With revPBE+D3(BJ), we obtain for cubic LaAlO₃ ((001) plane strained biaxially by -2%) a lowest optical phonon at the zone centre (negative if imaginary) of 177.1 cm⁻¹. Calculations on Sn₂SiC (Cm, No. 8) with r²SCAN yield a formation energy of 0.56 eV/atom. Calculations on ZrVW (Imma, No. 74) with PBEsol yield a density of states within about 0.2 eV of the Fermi level of 1.191 states/eV per atom. Calculations on ordered Cd₀.₅Zn₀.₅S (P3m1, No. 156) ((0001) plane strained biaxially by -4.5%) with HSEsol yield a theoretical smallest direct gap of 1.980 eV. With PBEsol, we obtain for Sn2CO6 (C222) a volume of 16.4 Å³/atom. With MACE-MPA-0 (machine-learned potential), we obtain for ordered Sn₀.₂₅Si₀.₇₅O₂ (Pmmm, No. 47) a formation energy of -2.39 eV/atom. Calculations on wurtzite AlSb (P6₃mc, No. 186) with PET-OMat-S+D3(BJ) (machine-learned potential) (remark: without LO-TO splitting) yield a highest zone-center phonon frequency of 325 cm-1. When AlSb (F-43m) is measured, the highest zone-centre phonon is 319 cm⁻¹ (infrared reststrahlen reflectivity). With PBE+D3(BJ), we obtain for WNbS₃Se (Cm, No. 8) a density of 6.817 g/cm³, a mean distance to the nearest neighbour of 2.438 Å, a lattice constant a of 23.91 Å, a lattice constant b of 3.264 Å, a lattice constant c of 5.660 Å and a β of the conventional cell of 94.60 °. With optB88-vdW, we obtain for Al5P3As2 (I-4m2) a theoretical band gap of 1.67 eV. Calculations on Ni₂AlSb (P4mm, No. 99) ((100) plane strained biaxially by -1.5%) with PBE yield a lattice constant c of 5.040 Å, a density of 7.404 g/cm³, a mean distance to the nearest neighbour of 2.439 Å, a shortest distance from Al to its first shell of neighbours of 2.380 Å, a longest distance from Al to its first shell of neighbours of 2.980 Å and a strain normal to the (100) plane of 2.466 %. Calculations on ordered W₀.₅Mo₀.₅S₂ (P-6m2, No. 187) with rev-vdW-DF2 yield a formation energy of -1.00 eV/atom. Calculations on CsTlI₂ (P4/mmm, No. 123) with MACE-MPA-0 (machine-learned potential) yield a shear modulus (Hill average) of 5.97 GPa, a Young's modulus (Hill average) of 15.45 GPa, an elastic constant C11 of 25.57 GPa, an elastic constant C12 of 6.16 GPa, an elastic constant C13 of 5.66 GPa and an elastic constant C33 of 26.36 GPa.